Compound, Space group, System, Method, Result, experiment
La2Se3, P-3m1, -, DFT (PBEsol), calculated lowest direct band-gap energy E_dir 1.664 eV, La2Se3 (I-43d): band gap 2.3 eV
hexagonal La2O3, P-3m1, at 8 GPa, DFT (PBEsol), volume 15.1 Å³ per atom, La2O3 (Ia-3) at ambient pressure: volume 18.62 Å³/atom (diffraction)